Simulation summary

We ran PET-OMat-S (machine-learned potential) on Cd<sub>4</sub>TiCaSb<sub>4</sub> (space group P2/m, no. 10) (+2.4% uniaxial strain along [010]) and found that its volume is 28 Å3/atom.
We ran revPBE on AlRuBi<sub>2</sub>O<sub>6</sub> (space group P4/mmm, no. 123) and found that its volume is 12 Å3/atom.
When W<sub>3</sub>V (space group Cmmm, no. 65) (+0.5% biaxial strain in the (001) plane) is calculated with PET-MAD-S 1.6 (machine-learned potential), the volume is 15 Å3/atom.
We ran CHGNet 0.3.0+D3(BJ) (machine-learned potential) on orthorhombic SiSe<sub>2</sub> (-1.5% biaxial strain in the (001) plane) and found that its volume is 25 Å3/atom. Experiment gives unstrained SiSe2 (Ibam) a volume of 28.28 Å³/atom (diffraction).
When AgTi<sub>2</sub> (space group I4/mmm, no. 139) (at 3 GPa) is calculated with GGA-PBEsol, the volume is 16 Å3/atom.
When ZnMg<sub>3</sub>Si<sub>2</sub>O<sub>8</sub> (space group R-3m, no. 166) is calculated with SevenNet-0 (machine-learned potential), the volume is 10 Å3/atom.
When LaBiAl2O6 (space group R32) (+3% biaxial strain in the (0001) plane) is calculated with GGA-PBEsol, the volume is 11 Å3/atom.
When GaAl<sub>3</sub>As<sub>4</sub> (space group P-43m, no. 215) (-2.25% biaxial strain in the (111) plane) is calculated with revPBE+D3(BJ), the volume is 22 Å3/atom.
When Ti<sub>3</sub>SrBa<sub>2</sub>O<sub>9</sub> (space group Cm, no. 8) (-0.5% biaxial strain in the (001) plane) is calculated with rigid-ion Morse (force field) (remark: doubtful), the volume is 12 Å3/atom.
When tetradymite-type Sb<sub>2</sub>SeTe<sub>2</sub> (space group R-3m, no. 166) (+2% biaxial strain in the (0001) plane) is calculated with r²SCAN+rVV10, the volume is 32 Å3/atom. In experiments on unstrained Sb2SeTe2 (R-3m), the volume is 30.32 Å³/atom (302 K, diffraction).
When cubic BaTiO3 (space group Pm-3m) (-1.5% biaxial strain in the (110) plane) is calculated with CHGNet 0.3.0 (machine-learned potential), the volume is 13 Å3/atom. Experiment gives unstrained BaTiO3 (Pm-3m) a volume of 13.61 Å³/atom (diffraction).
We ran GGA-PBEsol on Cu<sub>2</sub>SiO<sub>4</sub> (space group I4<sub>1</sub>/amd, no. 141) (+0.75% uniaxial strain along [001]) and found that its volume is 11 Å3/atom.